Calculated properties

Compound; Space group; Case; Method; Remark; Result; measured
AuYTe2; R3m; -; r2SCAN; -; avg. Fermi velocity v_F 1.984 10⁵ m/s; -
AuNbCSn; P3m1; at 0.5 GPa; PBE; -; avg. Fermi velocity v_F 3.082 10⁵ m/s; -
BaTiPCl; R3m; -; PBEsol; -; avg. Fermi velocity v_F 1.602 10⁵ m/s; -
WMn₂Sn; Fm-3m; +2.4% equibiaxial strain in (001); PBE; -; "avg. Fermi velocity v_F 2.603 10⁵ m/s; strain energy E_s 19.15 meV/atom; avg. in-plane stress (+ = tension) 8.905 GPa"; -
NiFe; P-6m2; -; PBEsol; -; "avg. Fermi velocity v_F 3.447 10⁵ m/s; spin polarisation of the electronic states near the Fermi level -48.90 %; maximum spin magnetic moment on a single atom 2.457 Bohr magnetons; direction-averaged Drude plasma frequency 5.765 eV; free-carrier plasma energy in the ab plane 6.003 eV; ω_p ∥ c 5.259 eV"; Fe0.5Ni0.5 (alloy, Fm-3m): ordered moment 2.6 μB (for Fe, neutron diffraction and magnetometry)
Fe₃Ag; Pm-3m; -; PBEsol; doubtful; avg. Fermi velocity v_F 2.970 10⁵ m/s; -
yttrium monochloride; R-3m; -; LDA; -; avg. Fermi velocity v_F 0.957 10⁵ m/s; -
AuTlTe₂; I-4m2; -2.25% equibiaxial strain in (001); PBEsol; -; "avg. Fermi velocity v_F 6.626 10⁵ m/s; strain energy E_s 3.914 meV/atom; avg. in-plane stress (+ = tension) -0.889 GPa"; -
tin selenide; P6₃/mmc; -; PBE; -; avg. Fermi velocity v_F 5.845 10⁵ m/s; -
Ga2SbBi; P4mm; -; vdW-DF2; -; avg. Fermi velocity v_F 5.555 10⁵ m/s; -
AlCu; P4/nmm; -; WC; doubtful; avg. Fermi velocity v_F 9.183 10⁵ m/s; -
α-manganese telluride; P6₃/mmc; -; PBEsol; -; "avg. Fermi velocity v_F 2.865 10⁵ m/s; maximum spin magnetic moment on a single atom 4.074 Bohr magnetons"; ordered moment 5 μB (NiAs type, for Mn)
Ti; P6/mmm; -; PBEsol; -; avg. Fermi velocity v_F 2.281 10⁵ m/s; -
WC-type vanadium nitride; -; -; PBE; -; avg. Fermi velocity v_F 2.433 10⁵ m/s; -
L12-ordered CuPt₃; -; -; PBEsol; doubtful; avg. Fermi velocity v_F 4.034 10⁵ m/s; -
zirconium nitride; P6₃/mmc; -3% axial strain in the [1-100] direction; r2SCAN; doubtful; avg. Fermi velocity v_F 4.741 10⁵ m/s; -
L21 TiCo₂Sn; -; under 3 GPa pressure; PBE; -; "avg. Fermi velocity v_F 3.319 10⁵ m/s; maximum spin magnetic moment on a single atom 1.040 Bohr magnetons; direction-averaged Drude plasma frequency 2.704 eV; ρ × λ (directional average) 26.70 10⁻¹⁶ Ω m²"; TiCo2Sn (Fm-3m) at ambient pressure: ordered moment 1.03 μB (for Co, Moment per Co)
Ag₃Au; P4/mmm; -; PBE; doubtful; avg. Fermi velocity v_F 11.73 10⁵ m/s; -
chromium phosphide; P6₃/mmc; at the lattice parameters of CrAs; PBEsol; doubtful; avg. Fermi velocity v_F 3.627 10⁵ m/s; -
B2 IrAl; Pm-3m; at 4 GPa; PBE; -; "avg. Fermi velocity v_F 4.510 10⁵ m/s; direction-averaged Drude plasma frequency 4.380 eV; ρ × λ (directional average) 23.03 10⁻¹⁶ Ω m²"; -
1T-vanadium ditelluride; P-3m1; at the lattice parameters of PtTe₂; PBE; doubtful; avg. Fermi velocity v_F 2.660 10⁵ m/s; -
Ag₃In; Pm-3m; at the lattice parameters of Cd₃In; WC; doubtful; avg. Fermi velocity v_F 11.01 10⁵ m/s; -
cobalt monogermanide; Pm-3m; at the lattice parameters of RuGe; LDA; -; "avg. Fermi velocity v_F 3.362 10⁵ m/s; maximum spin magnetic moment on a single atom 0.752 Bohr magnetons"; -
zirconium diselenide; Fm-3m; -; r2SCAN; -; "avg. Fermi velocity v_F 3.213 10⁵ m/s; elastic modulus C11 179.0 GPa; elastic modulus C12 46.18 GPa; elastic modulus C44 -2.62 GPa"; -